Calculated properties

[HSE06@PBE] SnPbCd2Zn4Te8 in Pm, no. 6, (010)-plane biaxial strain: +2.4%, cell clamped out of plane: calculated smallest direct gap = 1.837 eV
[LDA] In2GaP3 in Cm, -1% biaxial strain in the (001) plane: calculated smallest direct gap = 0.767 eV
[HSE06] wurtzite ZnTe: calculated smallest direct gap = 2.287 eV; vs experiment: ZnTe (P63mc): band gap 2.3 eV (nanostructure, micro-photoluminescence of single nanowires at room temperature)
[PBE0@PBE] SrSnBr4 in P4/nmm: calculated smallest direct gap = 4.423 eV
[HSE06] Ba2Si in Fm-3m, no. 225, -0.75% (001) biaxial strain: calculated smallest direct gap = 0.263 eV
[LDA] PbGeP2 in R3m, no. 160, keeping the PbGeAs2 lattice (remark: doubtful: the gap is so narrow that the bands may be crossed or inverted): calculated smallest direct gap = 0.056 eV
[LDA] Ge2SSe in Amm2, no. 38: calculated smallest direct gap = 0.693 eV; vs experiment: Ge2SSe (alloy, Pnma): smallest direct gap 1.38 eV (polarised absorption and photoreflectance)
[PBE+D3] LiH2N in Pccn: calculated smallest direct gap = 3.254 eV
[RPBE] cubic perovskite PbTiO3: calculated smallest direct gap = 1.682 eV
[B3PW91] InAlPAs in R3m, no. 160: calculated smallest direct gap = 2.356 eV
[HSE06@PBE] MgZnO2 in P3m1, no. 156, under uniaxial strain of +1.2% in the [0001] direction: calculated smallest direct gap = 3.429 eV; vs experiment: MgZnO2 (alloy, P63mc): band gap 4.5 eV (film)
[HSE06@PBE] InGaSTe in Pm, no. 6, +2.4% (001) biaxial strain: calculated smallest direct gap = 1.405 eV